Calculated properties

Formula; Space group; Case; Theory; Volume [Å³ per atom]; experiment
GdAg8In7Te12Se4; P1, no. 1; -; r2SCAN+rVV10; 32.2; -
KAlTe2; I4/mcm, no. 140; -; r2SCAN; 32.7; -
BiGaCl4; P-4; -; r2SCAN; 36.9; -
wurtzstannite Cu2CdGeS4; -; -; r2SCAN; 19.8; volume = 19.85 Å³/atom (diffraction)
MgNi2O4; Imma; -; r2SCANh; 9.8; -
Cs4Sc15S18; R-3, no. 148; treated as non-magnetic; r2SCAN+rVV10; 24.1; -
Sb2O5; P21; -; HSE06; 12.5; Sb2O5 (C2/c): volume = 11.37 Å³/atom (diffraction)
VAsO4; P213; -; r2SCAN; 14.7; -